Computed values

BaFeO₈S₂ (P3̄m1), +1.5% uniaxial deformation along [0001] by vdW-DF -> largest spin moment on one atom 3.621 μB
HfMn₂O₉Sr₃ (P3̄m1) by PBEsol+SOC -> largest spin moment on one atom 2.554 μB, largest orbital moment on one atom, in size 0.025 μB
CaNiF5 (Immm) by AK13 -> largest spin moment on one atom 0.746 μB
BaLa2MnS5 (I4/mcm), spins alternating (101) planes by vdW-DF-C09 -> largest spin moment on one atom 4.143 μB [experiment: BaLa2MnS5 (I4/mcm): ordered moment = 4.21 μB (for Mn, at 7 K, by neutron diffraction, on a powder)]
B₂CrGaO₆ (R3̄), [0001] axis strained by +2.25%, remaining dimensions unchanged by HSE -> largest spin moment on one atom 2.889 μB
As₂CaCePd₂ (Pmma), -2.4% uniaxial deformation along [001] by GGA-PBEsol -> largest spin moment on one atom 0.265 μB, energy relative to the unstrained cell 4.469 meV/atom, uniaxial stress, positive in tension -2.826 GPa
MgMn3SeTe3 (Amm2), on the lattice of MgZn3SeTe3 by GAM -> largest spin moment on one atom 4.455 μB
CuGaMnS₃ (P1), +−+− spin arrangement by r²SCAN -> largest spin moment on one atom 4.241 μB, energy relative to the parallel start -5.335 meV per Mn atom